FeB2O4 (space group C2/c) / HSE06 (remark: not the ground state) / largest on-site spin moment 3.609 μB
MnCr2S4 (space group P-1, no. 2), keeping the MnCr2Se4 lattice / vdW-DF2 / largest on-site spin moment 4.077 μB; vs experimental value: unstrained MnCr2S4 (Fd-3m): ordered moment 4.7 μB (for Mn, at 4.2 K, by neutron diffraction)
CsAuMnTe2 (space group Cmme), on the lattice of CsAuHgTe2 / PBEsol / largest on-site spin moment 4.354 μB
EuFCl (space group P4/nmm) / mBEEF / largest on-site spin moment 6.768 μB
Sr2MnSnO6 (space group I4/m, no. 87), (001)-plane biaxial strain: +1.2% / WC / largest on-site spin moment 2.638 μB
rhombohedral BiFeO3 (space group R3c, no. 161), [0001] axis strained by -1.5%, remaining dimensions unchanged / r2SCAN / largest on-site spin moment 3.875 μB; vs experimental value: unstrained BiFeO3 (R3c): ordered moment 3.75 μB (for Fe)
SrMoF6 (space group P312, no. 149), (11-20)-plane biaxial strain: -0.8% / N12-SX / largest on-site spin moment 1.718 μB
Co3V2O8 (space group P-1, no. 2) / r2SCAN / largest on-site spin moment 2.571 μB
Mn4S3Te (space group Cm, no. 8), keeping the Cd4S3Te lattice / PBEsol / largest on-site spin moment 4.530 μB
EuCu2Sn2 (space group C2/m, no. 12), keeping the CaCu2Sn2 lattice / r2SCAN+SOC / largest on-site spin moment 6.448 μB / maximum absolute local orbital moment 0.377 μB
NiGa2S4 (space group C2/m), -4.5% uniaxial strain along [010], other dimensions held / PBE0 / largest on-site spin moment 1.537 μB
BeMn3Se4 (space group R3m, no. 160) / r2SCAN+rVV10 (remark: not the ground state) / largest on-site spin moment 4.515 μB